formula; space group; case; observed; method; remark; result
ordered Ba0.5Sr0.5Hf0.5Ti0.5O3; Pmm2; -; -; DFT-PBEsol; doubtful: it includes the strain energy of another functional's geometry; E_form -3.29 eV per atom
ZnSe; -; (110)-oriented surface, 12.2 Å slab; surface energy 0.6 J/m² ((110) face, fracture energy, fracture experiments); DFT-PBE; -; surface formation energy 0.31 J/m²
rhombohedral WS2; -; 2D sheet, 5 monolayers; WS2 (R3m): ionisation energy 5.74 eV (film, 1 layer); DFT (LDA); doubtful; ionization energy 5.05 eV
rocksalt TaC; Fm-3m; (110)-oriented surface, 7.8 Å slab; -; DFT-PBEsol; doubtful: the k-mesh, or the interpolation on it, may be too coarse; density of states within about 0.2 eV of the Fermi energy 0.434 states/eV per atom